DFT results

| compound | symmetry | case | method | volume per atom [Å^3/atom] | expt. |
|---|---|---|---|---|---|
| PdSn3 | Cmce | under biaxial strain of -1% in the (001) plane | SevenNet-0 (machine-learned potential) | 23.6 | unstrained PdSn3 (Cmce): volume 22.45 Å³/atom (diffraction) |
| C3H12GaN | R3m | - | rev-vdW-DF2 | 9.4 | volume 9.78 Å³/atom (150 K, diffraction) |
| CaO6V2 | C2/m | uniaxial strain ∥ [010]: -1.5% | DFT (r2SCAN) | 14.2 | - |
| fluorite-type Al2Pt | - | uniaxial strain ∥ [111]: -1% | DFT (PBEsol) | 17.0 | unstrained Al2Pt (Fm-3m): volume 17.20 Å³/atom (diffraction) |
| Ba2FeNbO6 | Fm-3m | - | DFT (PBEsol) | 13.1 | - |
| AlBa2Zn | Imm2 | under biaxial strain of -0.75% in the (100) plane | hybrid DFT (HSE06) | 32.9 | - |
| Ag2CuO4P | P1 | - | BEEF-vdW | 13.8 | - |
| BiNbO4 | Cmc21 | - | DFT (PBEsol) | 13.7 | BiNbO4 (P-1): volume 13.55 Å³/atom (diffraction) |
| Y2InGa | P4/mmm | - | DFT (r2SCAN) | 24.6 | - |
| AgAuGa4Pt2 | Pm | - | DFT (r2SCAN) | 16.7 | - |
| Ba3Cl2Si | Immm | - | DFT (PBEsol) | 34.0 | - |
| GeSi3TiZr | C2 | uniaxial strain ∥ [001]: +3.6% | DFT (LDA) | 15.5 | - |